DFT results

1. PtPdAu2 intermetallic (P2/m, #10), +1.5% strain applied along the [001] axis: DFT-PBE V/N 16.7 Å^3/atom
2. indium aluminum oxide (InAlO3) (R3m, #160), biaxially strained by -1% in the (11-20) plane: AM05 V/N 11.0 Å^3/atom
3. In2GeSiO7 (C2/m, #12), C2/m atomic arrangement with 100% mixed pairs: DFT-PBE V/N 12.9 Å^3/atom
4. In4PN3 (P-43m): PBE+D3 V/N 18.4 Å^3/atom
5. iron platinum boride (Fe2PtB2) (Cmcm, #63): DFT-PBE V/N 9.9 Å^3/atom
6. lead zirconate (PbZrO3) (Amm2, #38): DFT-r2SCAN V/N 14.7 Å^3/atom [measured: volume = 14.36 Å³/atom (diffraction)]
7. WMoS3Se (P3m1, #156), biaxially strained by -2% in the (0001) plane: MACE-MPA-0+D3(BJ) (machine-learned potential) V/N 17.9 Å^3/atom
8. rocksalt barium selenide (Fm-3m, #225): PET-OMat-S+D3(BJ) (machine-learned potential) V/N 36.1 Å^3/atom [measured: volume = 35.94 Å³/atom (diffraction)]
9. W4S3Se2Te3 (Pm): optB88-vdW V/N 23.7 Å^3/atom
10. AlBP2 (P3m1): DFT-PBEsol V/N 15.8 Å^3/atom
11. TaWCN (Pmm2, #25), +1.5% strain applied along the [001] axis: DFT-PBE V/N 10.9 Å^3/atom
12. CsCl-type ruthenium aluminide, biaxially strained by -1% in the (111) plane: CHGNet 0.3.0 (machine-learned potential) V/N 13.4 Å^3/atom [measured: unstrained RuAl (Pm-3m): volume = 13.39 Å³/atom (diffraction)]
13. thallium titanium sulfide (TlTi5S8) (C2/m, #12), biaxially strained by +2.4% in the (001) plane: DFT-PBEsol V/N 18.3 Å^3/atom
14. otavite (cadmium carbonate): DFT-r2SCAN V/N 11.6 Å^3/atom [measured: volume = 11.39 Å³/atom (diffraction)]
15. 4H-ZnS (P63mc), started as P63mc (form 2): Stillinger-Weber (force field) V/N 19.7 Å^3/atom [measured: volume = 19.81 Å³/atom (4-layer polytype, diffraction)]
16. lithium niobium bismuth oxide (Li2NbBiO6) (R3, #146): SevenNet-0 (machine-learned potential) V/N 12.4 Å^3/atom